{"formula": "Ag₂BeGeSe₄", "sg": "I4̄, tetragonal", "xc": "r²SCAN+rVV10", "formation energy [eV per atom]": -0.40}
{"formula": "Sb2Se3", "sg": "Pnma", "xc": "AMSET (on r²SCAN's bands)", "mobility of electrons in the photodiode [cm²/(V s)]": 29.6, "mobility of holes in the photodiode [cm²/(V s)]": 19.8}
{"formula": "Y₃InTe₂", "sg": "Immm, orthorhombic", "xc": "r²SCAN, from the elastic constants", "longitudinal sound speed of a polycrystal [km/s]": 4.14, "shear sound speed of a polycrystal [km/s]": 2.34, "Debye temperature from the elastic constants [K]": 241}
{"formula": "YSc₂N₃", "sg": "P3̄m1, trigonal", "case": "temperature: 300, grain: 1", "xc": "Boltzmann equation in r²SCAN", "mean lattice thermal conductivity at 300 K by the Boltzmann equation in r2SCAN [W/(m K)]": 15.88, "lattice thermal conductivity in its worst direction at 300 K by the Boltzmann equation in r2SCAN [W/(m K)]": 14.87, "ratio of the best direction's lattice thermal conductivity to the worst's at 300 K by the Boltzmann equation in r2SCAN": 1.10, "mean width of the phonons, as a share of their frequency, at 300 K by the Boltzmann equation in r2SCAN [%]": 1.70, "share of the lattice thermal conductivity that is tunnelling between modes at 300 K by the Boltzmann equation in r2SCAN [%]": 2.65, "mean lattice thermal conductivity in grains of 1 nm at 300 K by the Boltzmann equation in r2SCAN [W/(m K)]": 1.93}
{"formula": "yavapaiite-type BaGe(PO₄)₂", "sg": "C2/m, monoclinic", "xc": "HSE", "computed band gap [eV]": 6.55}
{"formula": "Ni2Ge3O8", "sg": "C2/m", "xc": "r²SCAN+U", "density [g/cm³]": 5.79, "energy above competing phases [meV/atom]": 78}
{"formula": "Sc2CuSi2", "sg": "P4/mbm", "xc": "r²SCAN", "volume [Å³ per atom]": 16.5}
{"formula": "KMgAs (001)", "sg": "P4/nmm, tetragonal", "xc": "r²SCAN", "ionization potential [eV]": 2.08}
{"formula": "Li₂SnGeS₄", "sg": "I4̄2m, tetragonal", "xc": "r²SCAN, without spin-orbit coupling, over all directions", "mean electron effective mass [electron masses]": 0.39}
{"formula": "GaSb", "sg": "I4/mmm", "experiment": "GaSb (zincblende, F-43m): bulk modulus 56 GPa", "xc": "r²SCAN", "bulk modulus [GPa]": 60}
{"formula": "Pr₂Ga", "sg": "Pnma, orthorhombic", "xc": "r²SCAN+rVV10", "bulk modulus [GPa]": 49}
{"formula": "GaAl₃As₄ (331)", "sg": "P4̄3m, cubic", "xc": "r²SCAN", "remark": "may be polar", "surface energy [J/m²]": 1.04}
{"formula": "Mg₇Au₂In (102)", "sg": "I4/mmm, tetragonal", "xc": "r²SCAN+rVV10", "surface energy [J/m²]": 0.97}
{"formula": "Pd₅B₂", "sg": "C2/c, monoclinic", "experiment": "volume 12.26 Å³/atom (diffraction)", "xc": "r²SCAN", "volume [Å³ per atom]": 12.4}
{"formula": "Mn₃(SeO₃)₄", "sg": "P1̄, triclinic", "xc": "r²SCAN+U+rVV10", "remark": "the magnetic order is undecided", "largest atomic moment [μB]": 4.17, "magnetisation [T]": 0.57, "lead of parallel spins over the best other order [meV per magnetic atom]": 0.0}
{"formula": "CaTa4O11", "sg": "P6322", "xc": "r²SCANh, of the electrons alone, at long wavelengths", "birefringence": 0.058, "refractive index": 2.114}